Calculated properties

frohbergite (FeTe2)
functional: DFT-HSE06
calculated energy band gap: 1.08 eV
experiment: band gap 0.35 eV (electrical transport)

orthorhombic Cl5Cs3CuK in #44
functional: rev-vdW-DF2
volume per atom: 29.6 Å3/atom

Si: silicon with 3 B and 1 Ga added, and 3 Si removed, structure fc012e
functional: PBEsol
energy difference ΔE with respect to the starting configuration: -0.67 eV

cubic CsLiMoO4, start: HSE06
functional: GW (G0W0@HSE06)
calculated energy band gap: 7.59 eV
experiment: optical gap 4.2 eV (single crystal, optical absorption edge)

Tl2MgS2 in P-3m1, (0001) surface
functional: r2SCAN+rVV10
surface energy per unit area: 0.16 J m⁻²

LuRhCu4 in F-43m
functional: DFT-r2SCAN
volume per atom: 13.7 Å3/atom

cubic InLa3Ru in #221
functional: DFT-r2SCAN
volume per atom: 32.5 Å3/atom

(110)-oriented orthorhombic LiMgPd surface in #65
functional: DFT-r2SCAN
remark: perhaps lowered by a distortion
surface energy per unit area: 0.79 J m⁻²

La2Th3N5 in I4/mmm, (001) surface
functional: r2SCAN+rVV10
surface energy per unit area: 0.81 J m⁻²

(110)-oriented inverse perovskite InNSc3 surface
functional: DFT-PBE
work function φ: 2.74 eV

Ca2TeSe in P4/mmm
functional: r2SCAN+rVV10
crystal density: 4.11 g/cm^3
atomisation energy per atom: 4.51 eV/atom

orthorhombic Bi2KO6Sr in #26
functional: DFT-r2SCAN
total magnetic moment per atom: 0.00 Bohr magnetons per atom